Calculated properties

Task: estimate the DFT (PBE) result for tetragonal lithium silver gallium sulfide LiAgGa$_2$S$_4$ in I$\bar{4}$.
Answer: magnetic moment 0.00 μB/atom

Q: What does r2SCAN+U give for tetragonal lanthanum manganese oxide La$_2$Mn$_7$O$_{10}$ in I$\bar{4}$m2?
A: The formation enthalpy is -2.33 eV per atom.

Q: What does a Pourbaix diagram (r2SCAN, with tabulated energies of ions and oxides) give for delafossite copper scandium oxide in R$\bar{3}$m?
A: The maximum fraction of atoms other than O and H dissolved or released as gas at pH 1 between −0.7 and 0.7 V is 100 %, the PBR based on oxygen-containing solid products at the largest decomposition driving force (pH 1, −0.7 to 0.7 V) is 0.0 and the largest thermodynamic driving force for aqueous decomposition at pH 1 over the −0.7 to 0.7 V potential window is 0.42 eV per atom.

Task: estimate the HSE06+D3 result for RuO(SeO3) in C2/m.
Answer: computed E$_g$ 2.22 eV